Computed values

Nb₂W (C2/m, #12) by TM -> volume 17.0 Å³ per atom
Ru₂Pt₃Ag (P4/mmm, #123) by MACE-MPA-0 (machine-learned potential) -> volume 15.2 Å³ per atom
InGaAlBP₄ (I-4, #82) by PET-MAD-S 1.6 (machine-learned potential) -> volume 19.0 Å³ per atom
Rb₃AuBr₂ (I4/mmm, #139) by HSE06 -> volume 43.4 Å³ per atom
MgSe₂ (R-3m, #166), +2.4% isotropic strain within the (0001) plane by r²SCAN -> volume 25.8 Å³ per atom
AgPbBr₃ (P1, #1) by PBEsol -> volume 35.5 Å³ per atom
GaCl₂Br (C2/m, #12), at 1.5 gigapascals by HSE06+D3 -> volume 28.0 Å³ per atom
PbSn₂S₃ (Immm, #71) by PBEsol -> volume 24.3 Å³ per atom
Zr2S (P-3m1) by r2SCAN-L -> volume 20.3 Å³ per atom
ilmenite-type ZnSnO3 (R-3) by r2SCAN+rVV10 -> volume 11.3 Å³ per atom
LaNiAl₄Ge₂ (R-3m, #166) by SevenNet-l3i5 (machine-learned potential) -> volume 19.9 Å³ per atom
SiTeI (C2/m, #12) by BEEF-vdW -> volume 40.8 Å³ per atom
Al₆PAs₅ (C222, #21), -1.5% isotropic strain within the (001) plane by PBEsol -> volume 22.1 Å³ per atom
ordered Ga₀.₈Al₀.₂As₀.₆Sb₀.₄ (R3m, #160) by PBEsol -> volume 25.0 Å³ per atom
Al2Se5 (I4/m), -1% biaxial strain in the (001) plane by r2SCAN+D3(BJ)-ATM -> volume 24.0 Å³ per atom
rock-salt cadmium sulfide (Fm-3m, #225) by AM05 -> volume 19.9 Å³ per atom [lab value: CdS (F-43m): volume 24.81 Å³/atom (diffraction)]
Ti₃C₂As (P6₃/mmc, #194) by r²SCAN -> volume 12.2 Å³ per atom
Ni2PtTe6 (R-3) by r²SCAN -> volume 24.2 Å³ per atom
TaCuAl₄ (P4/mmm, #123) by LDA -> volume 17.2 Å³ per atom
SbRuO3 (R3c) by HISS (remark: doubtful: it relaxed to a cell whose proportions differ from the given one's by over 8%) -> volume 12.1 Å³ per atom
Sc₇In (Fm-3m, #225) by HSE06 -> volume 24.5 Å³ per atom
ordered Zr₀.₅Ti₀.₅GeSi (C2/m, #12) by r²SCAN -> volume 16.3 Å³ per atom
rock-salt zinc oxide, ε_[111] = -1.5%, uniaxial by PBEsol+D4 -> volume 9.5 Å³ per atom [lab value: unstrained ZnO (P63mc): volume 11.90 Å³/atom (298 K, diffraction)]
ordered In₀.₂₅Ga₀.₂₅Al₀.₅N (R3m, #160) by r²SCAN -> volume 11.9 Å³ per atom